Q: What does PBEsol give for tetragonal PdSe in P4₂/m (-3.6% uniaxial strain along [110])?
A: The volume is 19.3 Å³/atom.
In the lab, unstrained PdSe (P42/mbc) shows a volume of 19.50 Å³/atom (153 K, diffraction).

Task: estimate the r2SCAN result for Ti8C5 in R-3m.
Answer: lattice constant a 6.128 Å, lattice constant c 14.86 Å, density 4.566 g/cm³, mean distance to the nearest neighbour 2.114 Å, shortest distance from C to its first shell of neighbours 2.104 Å and longest distance from C to its first shell of neighbours 2.164 Å
In the lab, it shows a = 6.115, c = 14.9 Å (trigonal ordered).

Q: What does LDA give for trigonal MgZnSe₂ in P3m1 (P3m1 order with 25% unlike pairs)?
A: The energy of formation is -0.93 eV/atom.

Q: What does PBE give for trigonal GeSi₇C₈ in P3m1 (+1.5% uniaxial strain along [0001], other dimensions held)?
A: The mean distance to the nearest neighbour is 1.910 Å, the shortest distance from C to its first shell of neighbours is 1.903 Å and the longest distance from C to its first shell of neighbours is 2.034 Å.

Q: What does PBEsol give for Al6MoO12 in R-3?
A: The shear modulus (Hill average) is 118.3 GPa, the Young's modulus (Hill average) is 302.6 GPa, the elastic constant C11 is 381.9 GPa, the elastic constant C12 is 135.4 GPa and the elastic constant C13 is 164.4 GPa.

Q: What does HSE06@PBE give for Rb5NaSe3 in P-62m?
A: The theoretical band gap is 1.88 eV.

Task: estimate the MS2 result for rock-salt RbCl in Fm-3m (at 1.5 GPa) (remark: without LO-TO splitting).
Answer: top optical phonon 141 cm-1
When RbCl (Fm-3m) is measured, the highest zone-centre phonon is 118 cm⁻¹ (film, far-infrared transmission).

Task: estimate the PBEsol result for InPbSi in P63/mmc (at 1.5 GPa).
Answer: density of states within about 0.2 eV of the Fermi level 0.420 states/eV per atom

Task: estimate the PBEsol result for CoCu2 in Fm-3m.
Answer: net moment 0.56 μB/atom

Task: estimate the r2SCAN result for monoclinic Ge₄SeTe₃ in C2/m.
Answer: volume 25.4 Å³/atom

Q: What does PBE give for hexagonal Co₃Cd₃Al₇ in P6₃/mmc?
A: The largest spin moment on one atom is 0.260 μB.

Task: estimate the PBE+D3(BJ) result for trigonal VPt₂Se₆ in P-3m1.
Answer: energy of formation -0.44 eV/atom

Q: What does revTPSS give for clausthalite (PbSe) (-1% biaxial strain in the (001) plane)?
A: The lowest optical phonon at the zone centre (negative if imaginary) is 56.66 cm⁻¹.

Q: What does MACE-MPA-0 (machine-learned potential) give for Fe3Ga3N4Cl4 in Imm2 (+2.4% biaxial strain in the (001) plane, other dimensions held)?
A: The energy relative to the unstrained cell is 9.877 meV/atom and the mean in-plane stress, positive in tension is 4.096 GPa.

Task: estimate the PBEsol result for monoclinic ZrSiO₄ in P2/c.
Answer: density 4.535 g/cm³, mean distance to the nearest neighbour 1.818 Å, lattice constant a 5.291 Å, lattice constant b 5.362 Å, lattice constant c 5.326 Å and β of the conventional cell 117.3 °
In experiments on ZrSiO4 (α, I41/amd), the density is 4.7 g/cm³.

Task: estimate the PET-MAD-S 1.6 (machine-learned potential) result for a 2D form of BiSbSe₃ (-1% biaxial strain in its plane).
Answer: energy relative to the unstrained cell 1.384 meV/atom and mean in-plane stress, positive in tension -0.772 N/m

Task: estimate the PBEsol result for orthorhombic Pb₂ZrTiO₆ in Pmm2 (+1.5% biaxial strain in the (010) plane).
Answer: energy relative to the unstrained cell 3.398 meV/atom and mean in-plane stress, positive in tension 2.581 GPa

Task: estimate the PBE result for hexagonal SrCuSb in P6₃/mmc.
Answer: density of states within about 0.2 eV of the Fermi level 0.071 states/eV per atom

Q: What does BLYP give for monoclinic KSbS₂ in C2/c (+3.38% shear strain between [001] and [010])?
A: The hole mass (harmonic mean over directions) is 0.978 m_e.

Task: estimate the PBE result for Zn4SiGe3N8 in P1 (-1.2% uniaxial strain along [010]).
Answer: hole mass (harmonic mean over directions) 1.181 m_e, energy relative to the unstrained cell 1.005 meV/atom and uniaxial stress, positive in tension -2.215 GPa

Task: estimate the r2SCAN result for orthorhombic Ge₃Si₅ in Amm2 (-2.4% uniaxial strain along [010]).
Answer: volume 20.8 Å³/atom

Q: What does MACE-MPA-0 (machine-learned potential) give for hexagonal Pd₄GeV in P-6m2?
A: The energy of formation is -0.26 eV/atom.

Q: What does PBE give for tetragonal K₂ZrWO₆ in P4/mmm (-1.6% biaxial strain in the (100) plane)?
A: The density of states within about 0.2 eV of the Fermi level is 0.104 states/eV per atom, the energy relative to the unstrained cell is 8.148 meV/atom and the mean in-plane stress, positive in tension is -6.335 GPa.

Task: estimate the LDA result for tetragonal YSc₂InN₄ in I4/mmm.
Answer: shear modulus (Hill average) 128.6 GPa, Young's modulus (Hill average) 318.6 GPa, elastic constant C11 368.6 GPa, elastic constant C12 108.0 GPa and elastic constant C13 127.8 GPa